silver(I) hexafluoroantimonate (space group P-31c, no. 163) by r²SCAN -> volume 15.9 Å³ per atom; vs lab value: AgSbF6 (Ia-3): volume 14.70 Å³/atom (diffraction)
Li$_{3}$Na$_{5}$S$_{8}$Ti$_{2}$ (space group C2/c, no. 15) by r²SCAN -> volume 20.7 Å³ per atom
Y5CuAl4 (space group P4/mmm) by r²SCAN -> volume 22.9 Å³ per atom
CuHf$_{5}$Ru$_{4}$ (space group P4/mmm, no. 123) by r²SCAN -> volume 16.9 Å³ per atom
Co$_{2}$GaTi$_{2}$ (space group Immm, no. 71) by r²SCAN -> volume 13.5 Å³ per atom
Ce$_{2}$LaRb$_{3}$S$_{6}$ (space group C2/m, no. 12) by r²SCAN+rVV10 -> volume 29.9 Å³ per atom
Ge$_{3}$LaY (space group Cmcm, no. 63) by r²SCAN -> volume 23.6 Å³ per atom
Cl$_{6}$InRbTh (space group P-31c, no. 163) by r²SCAN+rVV10 -> volume 34.8 Å³ per atom
Mo$_{2}$OsTi$_{8}$ (space group C2/m, no. 12) by r²SCAN -> volume 16.2 Å³ per atom
Li$_{2}$PuS$_{4}$Sc (space group P2/m, no. 10) by r²SCAN -> volume 19.7 Å³ per atom
CHf$_{2}$ (space group P-3m1, no. 164) by r²SCAN -> volume 16.5 Å³ per atom
In$_{2}$K$_{2}$MnO$_{6}$ (space group C2/m, no. 12) by r²SCAN+U -> volume 14.5 Å³ per atom
AlGeNa (space group P4/nmm, no. 129) by r²SCAN -> volume 21.1 Å³ per atom; vs lab value: volume 21.46 Å³/atom (diffraction)
Ag$_{6}$Ba$_{2}$SnZn (space group R-3m, no. 166) by r²SCAN -> volume 26.0 Å³ per atom
Fe$_{3}$GeNi$_{12}$ (space group P4/mmm, no. 123) by r²SCAN -> volume 10.9 Å³ per atom
In3NpBr7 (space group Cm) by r²SCAN+rVV10 -> volume 33.9 Å³ per atom
Cl$_{7}$K$_{3}$Pa (space group Cm, no. 8) by r²SCAN+rVV10 -> volume 30.8 Å³ per atom
AgAl$_{2}$ (space group P-3m1, no. 164) by r²SCAN -> volume 16.4 Å³ per atom
Ge$_{2}$InPd$_{7}$ (space group I4/mmm, no. 139) by r²SCAN -> volume 16.2 Å³ per atom
Cu$_{2}$LaZn$_{4}$ (space group I4/mmm, no. 139) by r²SCAN -> volume 16.1 Å³ per atom
Co$_{4}$Hf$_{2}$P$_{3}$ (space group P-62m, no. 189) by r²SCAN -> volume 12.5 Å³ per atom; vs lab value: volume 12.67 Å³/atom (diffraction)
Ca$_{5}$Sb$_{4}$Sr (space group C2/m, no. 12) by r²SCAN+rVV10 -> volume 34.5 Å³ per atom
AgBr$_{8}$Ga$_{2}$ (space group C2/m, no. 12) by r²SCAN+rVV10 -> volume 32.2 Å³ per atom
AlPd$_{2}$Pr (space group Pnma, no. 62) by r²SCAN -> volume 19.6 Å³ per atom